Calculated properties

crystal	symmetry	case	theory	remark	result	experiment
MgO	No. 186	-	PBE	-	cell volume per atom 12.3 Å^3/atom	MgO (Fm-3m): volume = 9.31 Å³/atom (296 K, diffraction)
ZrTiS4	No. 164	+1.8% shear strain between [0001] and [1-100]	HSE06	doubtful: the step to a band edge, which was taken from another method's bands, may not hold here	calculated smallest direct gap 1.047 eV	-